Calculated properties

WRu2Ni [I4/mmm] | OFR2 | ΔHf 0.03 eV per atom
Pt2SO [Fmmm] | AM05 | theoretical band gap 0.00 eV
RbRhS2 [R-3m] | LDA | me* 0.34 m₀
In2Ga2As3Sb [P3m1], ε_[1-100] = +1.6%, uniaxial | r2SCAN | strain-induced change in total energy 1.549 meV per atom | longitudinal stress in uniaxial tension (+) or compression (−) 1.225 GPa
MgZn2F6 [P-31m], pressurized to 12 GPa | DD-RSH-CAM | theoretical Eg (direct) 12.61 eV
Al7P5As2 [R3m] | SCAN+rVV10 (remark: doubtful: it includes the strain energy of another functional's geometry) | ΔHf -0.69 eV per atom
Cu3Sn [Pm-3m] | PBEsol | bulk elastic modulus 129 GPa [experimental value: Cu3Sn (Pmmn): bulk modulus = 113.8 GPa (ultrasonic pulse-echo)]
Cd3Zn2Se3STe [Cm], ε_[010] = +2%, uniaxial | Stillinger-Weber (force field) | volume 26.3 Å³ per atom
BaVSbO6 [P312] | PBEsol | Debye temperature derived from elastic moduli 360.5 K
MoNi2Al [P4/mmm] | PET-OMat-S (machine-learned potential) | bulk elastic modulus 188 GPa
Ti4Zn3 [P6/mmm] | PBEsol (remark: without LO-TO splitting) | highest-frequency Γ mode without LO–TO splitting 290 cm^-1
Ga2BN2P [Imm2], +2% uniaxial strain along [001] | PBEsol (remark: without LO-TO splitting) | highest-frequency Γ mode without LO–TO splitting 819 cm^-1
Ti2WIn [P4/mmm], ε_[110] = +3%, uniaxial | TM | volume 17.4 Å³ per atom
TiRh4Zn2Al [P4/mmm] | r2SCAN | lattice parameter a 4.231 angstrom | unit-cell parameter c 6.034 angstrom | ρ_calc 9.488 g/cc | average nearest-neighbor distance 2.591 angstrom
full-Heusler NbNi2Sn | GAM | DOS within ~0.2 eV of EF 0.639 states/eV per atom | avg. Fermi velocity vF 3.771 10⁵ m/s | intraband plasma frequency ωp (isotropic average) 4.228 eV | ⟨ρλ⟩ (orientational average) 11.10 10⁻¹⁶ Ω m²
RbSnH [Ama2], on the lattice of KSnH | PBEsol | average nearest-neighbor distance 2.093 angstrom | average distance from the Rb site to its 2 nearest neighbors 2.673 angstrom